Computed values

HSE06 gives PbCdSeTe (R3m) a calculated band-gap energy of 0.61 eV.
PW91 gives ordered Zn₀.₂₅Cd₀.₂₅Hg₀.₅S (Pm) (superlattice, 3/3 stacking) a calculated band-gap energy of 0.44 eV.
LDA gives a two-dimensional crystal of MoSeTe a calculated band-gap energy of 1.37 eV.
HSEsol predicts that HfTiO4 (P-4m2) has a calculated band-gap energy of 3.85 eV. In the lab, HfTiO4 (orthorhombic, Pbcn) shows an optical gap of 3.42 eV (film, annealed, indirect allowed transition, XPS Hf:Ti 0.38:0.62, optical absorption).
PBEsol predicts that ordered Ga₀.₅Al₀.₅N (Pmc2₁) has a calculated band-gap energy of 2.98 eV.
RPBE gives ordered YAl₀.₅Ga₀.₅N₂ (P3m1) (superlattice, 1/1 stacking) a calculated band-gap energy of 1.39 eV.
GW (G0W0@PBEsol) predicts that cubic AlLaO₃ has a calculated band-gap energy of 4.84 eV. Experiment gives AlLaO3 (R-3c) a band gap of 5.6 eV (single crystal, optical measurement).
HSE06@PBE predicts that Mo2W2S4Se3Te (Pm) (2 + 2 superlattice) has a calculated band-gap energy of 1.04 eV.
PBE+D3 gives a two-dimensional crystal of BiSbTe₃ (parallel-stacked bilayer with Te directly above non-interfacial Te) a calculated band-gap energy of 0.46 eV.
LDA gives a two-dimensional crystal of dibismuth tritelluride (Bi₂Te₃) (parallel-stacked bilayer with Te directly above non-interfacial Te) a calculated band-gap energy of 0.53 eV.
HSE06 predicts that ordered Sn₀.₅Ge₀.₅O₂ (P4̄2₁m) (superlattice, 2/2 stacking) has a calculated band-gap energy of 2.90 eV.
HSE06@PBE predicts that PbZnO₂ (P4mm) has a calculated band-gap energy of 2.85 eV.